| compound | space group | experimental value | method | remark | result |
|---|---|---|---|---|---|
| GaInCuAgTe₄ | I4̄ | - | DFT-HSE06 | - | calculated E_g^dir 1.10 eV; calculated band gap with SOC 0.87 eV; calculated minimum direct band gap with spin-orbit coupling 0.87 eV |
| ZnTeO₄ | C2/c | - | DFT-r2SCAN | - | calculated E_g^dir 2.27 eV; calculated band gap with SOC 2.23 eV |
| YCaNaCl₆ | P3̄1c | - | DFT-HSE06 | - | calculated E_g^dir 6.41 eV; calculated band gap with SOC 6.28 eV |
| ReRbO₂F₄ | P4̄2₁m | - | DFT-HSE06 | - | calculated E_g^dir 5.11 eV; calculated band gap with SOC 4.97 eV; calculated minimum direct band gap with spin-orbit coupling 4.97 eV |
| ordered Rb₂Ge₀.₅Si₀.₅Se₃ | Cm | - | r²SCAN+rVV10 | - | calculated E_g^dir 2.07 eV |
| CaFeS₂O₈ | C2/m | - | DFT-HSE06 | - | calculated E_g^dir 4.05 eV |
| RbB₃H₈ | Cmcm | - | DFT-r2SCAN | - | calculated E_g^dir 6.29 eV |
| RhCuLi₂F₈ | Cmmm | - | DFT-HSE06 | - | calculated E_g^dir 1.92 eV |
| CrH₂C₄PO₄ | Cmce | - | DFT-HSE06 | - | calculated E_g^dir 3.14 eV; calculated band gap with SOC 3.14 eV |
| IrPdAcO₆ | P3̄1c | - | DFT-HSE06 | - | calculated E_g^dir 1.68 eV |
| CuMgYP₂ | P3m1 | - | DFT-HSE06 | - | calculated E_g^dir 1.95 eV; calculated band gap with SOC 0.75 eV |
| CrGaIn₂Br₆ | R3̄ | - | DFT-HSE06 | - | calculated E_g^dir 1.56 eV |
| RbKSe2 | P-62m | - | DFT-HSE06 | - | calculated E_g^dir 2.24 eV; calculated band gap with SOC 1.58 eV; calculated minimum direct band gap with spin-orbit coupling 2.13 eV |
| Tl₂Te₃ | Cc | Tl2Te3 (C2/c): band gap 0.68 eV, band gap 0.7 eV | DFT-HSE06 | - | calculated E_g^dir 1.17 eV; calculated band gap with SOC 0.52 eV; calculated minimum direct band gap with spin-orbit coupling 1.01 eV |
| AuCs₃Te₂ | R3̄c | - | DFT-HSE06 | - | calculated E_g^dir 2.76 eV; calculated band gap with SOC 2.54 eV; calculated minimum direct band gap with spin-orbit coupling 2.54 eV |
| UCr₂K₂Se₆ | C2/m | - | DFT-HSE06 | - | calculated E_g^dir 1.80 eV |
| CrBiO₃ | R3c | CrBiO3 (C2/c): band gap 2.7 eV (approximate value) | DFT-HSE06 | - | calculated E_g^dir 3.77 eV; calculated band gap with SOC 3.08 eV |
| UK₂RbCl₆ | R3 | - | DFT-HSE06 | - | calculated E_g^dir 3.07 eV |
| GaAcF₆ | R3̄m | - | DFT-HSE06 | - | calculated E_g^dir 8.61 eV; calculated band gap with SOC 8.61 eV; calculated minimum direct band gap with spin-orbit coupling 8.61 eV |
| C₈H₄MnO₄ | P2/c | - | r²SCAN+rVV10 | - | calculated E_g^dir 1.95 eV |
| HfS2Br2 | P-1 | - | DFT-HSE06 | - | calculated E_g^dir 2.59 eV; calculated band gap with SOC 2.53 eV; calculated minimum direct band gap with spin-orbit coupling 2.58 eV |
| TiEuSiO₅ | C2/c | - | DFT-HSE06 | - | calculated E_g^dir 0.70 eV |
| ScSr₃Sb₃ | P2₁/c | - | DFT-HSE06 | - | calculated E_g^dir 1.75 eV; calculated band gap with SOC 1.71 eV; calculated minimum direct band gap with spin-orbit coupling 1.71 eV |
| LiBaLuSe3 | Cmcm | - | r²SCAN+rVV10 | - | calculated E_g^dir 2.00 eV |
| HoTb₂PmN₄ | P2/m | - | DFT-HSE06 | 4f levels left out | calculated E_g^dir 0.74 eV |
| Ba2OBrF | P3m1 | - | r²SCAN+rVV10 | - | calculated E_g^dir 3.80 eV |
| GeS2 | I-42d | GeS2 (amorphous): optical gap 3.07 eV | DFT-HSE06 | - | calculated E_g^dir 3.85 eV; calculated band gap with SOC 3.69 eV |
| CeCa₂F₈ | C2/m | - | DFT-HSE06 | - | calculated E_g^dir 3.91 eV; calculated band gap with SOC 3.79 eV |
| PdAgO₂ | C2/m | - | DFT-HSE06 | - | calculated E_g^dir 1.99 eV; calculated band gap with SOC 1.39 eV |
| BaSn₄P₆O₂₄ | R3̄ | - | DFT-HSE06 | - | calculated E_g^dir 5.73 eV; calculated band gap with SOC 5.73 eV; calculated minimum direct band gap with spin-orbit coupling 5.73 eV |
| C₁₁H₁₆N₄O₂S | P1̄ | - | DFT-HSE06 | - | calculated E_g^dir 4.12 eV; calculated band gap with SOC 4.12 eV |
| NaPrW2O8 | C2/m | - | DFT-HSE06 | 4f levels left out | calculated E_g^dir 5.21 eV; calculated band gap with SOC 5.15 eV; calculated minimum direct band gap with spin-orbit coupling 5.15 eV |